Calculated properties

AlCuAsI (R3m) | PBE+D3(BJ) | density 5.404 g/cm³ | mean distance to the nearest neighbour 2.503 Å | lattice constant a 3.841 Å | lattice constant c 21.10 Å | mean distance from the I site to its 3 nearest neighbours 2.855 Å
HgCsSe (Cmcm) | r2SCAN meta-GGA | density 5.982 g/cm³ | mean distance to the nearest neighbour 3.131 Å | lattice constant a 7.041 Å | lattice constant b 9.308 Å | lattice constant c 6.989 Å | mean distance from the Hg site to its 2 nearest neighbours 2.869 Å
fcc cobalt metal | DFT (PBE) | density 8.974 g/cm³ | mean distance to the nearest neighbour 2.489 Å | lattice constant a 3.520 Å | mean distance from the Co site to its 12 nearest neighbours 2.489 Å; vs lab value: density = 8.8 g/cm³ (fcc, 298 K), a = 3.545 Å (fcc, bulk)
double perovskite barium manganese tungstate (Fm3̄m) | DFT (PBEsol) | density 7.414 g/cm³ | mean distance to the nearest neighbour 2.148 Å | lattice constant a 8.173 Å | mean distance from the Mn site to its 6 nearest neighbours 2.151 Å; vs lab value: a = 8.187 Å (cubic double perovskite, 2 K, neutron powder diffraction)
Sc₂LuLaO₆ (R32) | DFT (PBEsol) | density 6.614 g/cm³ | mean distance to the nearest neighbour 2.103 Å | lattice constant a 5.647 Å | lattice constant c 13.63 Å | mean distance from the Sc site to its 6 nearest neighbours 2.076 Å
Al₄Mo (Immm) | DFT (PBEsol) | density 3.857 g/cm³ | mean distance to the nearest neighbour 2.525 Å | lattice constant a 4.269 Å | lattice constant b 5.559 Å | lattice constant c 7.397 Å | mean distance from the Al site to its 7 nearest neighbours 2.660 Å; vs lab value: Al4Mo (Cm): density = 4.287 g/cm³ (X-ray)
calcite-type titanium(III) borate (R3̄c) | r2SCAN meta-GGA | density 3.777 g/cm³ | mean distance to the nearest neighbour 1.518 Å | lattice constant a 4.679 Å | lattice constant c 14.84 Å | mean distance from the Ti site to its 6 nearest neighbours 2.067 Å; vs lab value: a = 4.672, c = 14.949 Å (diffraction)
RuMoS5 (I4mm) | DFT (PBE) | density 2.719 g/cm³ | mean distance to the nearest neighbour 2.245 Å | lattice constant a 6.266 Å | lattice constant c 11.12 Å | mean distance from the Ru site to its 5 nearest neighbours 2.268 Å
In₄Y₃N₇ (C2/m) | r2SCAN meta-GGA | density 7.230 g/cm³ | mean distance to the nearest neighbour 2.355 Å | lattice constant a 14.82 Å | lattice constant b 3.390 Å | lattice constant c 8.156 Å | β of the conventional cell 112.5 °
CoFePt (I4mm) | DFT (PBE) | density 13.18 g/cm³ | mean distance to the nearest neighbour 2.509 Å | lattice constant a 2.774 Å | mean distance from the Pt site to its 12 nearest neighbours 2.710 Å
MgZn3Te4 (I-42m) | DFT (PBEsol) | density 5.203 g/cm³ | mean distance to the nearest neighbour 2.646 Å | lattice constant a 6.159 Å | lattice constant c 12.30 Å | mean distance from the Te site to its 4 nearest neighbours 2.667 Å
B2 ZnY (Pm3̄m) | DFT (PBEsol) | density 5.872 g/cm³ | mean distance to the nearest neighbour 3.049 Å | lattice constant a 3.520 Å | mean distance from the Y site to its 8 nearest neighbours 3.049 Å; vs lab value: a = 3.56 Å (diffraction)
FeIr2Ni (P4/mmm) | DFT (PBE) (remark: not the ground state) | density 15.95 g/cm³ | mean distance to the nearest neighbour 2.615 Å | lattice constant a 3.806 Å | lattice constant c 3.587 Å | mean distance from the Ir site to its 12 nearest neighbours 2.640 Å
NbMoPt2 (Pmm2) | r2SCAN meta-GGA | density 15.37 g/cm³ | mean distance to the nearest neighbour 2.762 Å | lattice constant a 2.762 Å | lattice constant b 4.536 Å | lattice constant c 4.993 Å | mean distance from the Nb site to its 12 nearest neighbours 2.813 Å
Al₂In₄P₃Sb₃ (P3m1) | DFT (PBEsol) | density 4.784 g/cm³ | mean distance to the nearest neighbour 2.572 Å | lattice constant a 4.299 Å | lattice constant c 21.06 Å | mean distance from the P site to its 4 nearest neighbours 2.572 Å
CaMgCl₄ (P2/m) | PBE+D3(BJ) | density 2.304 g/cm³ | mean distance to the nearest neighbour 2.550 Å | lattice constant a 6.174 Å | lattice constant b 3.838 Å | lattice constant c 6.710 Å | β of the conventional cell 110.8 °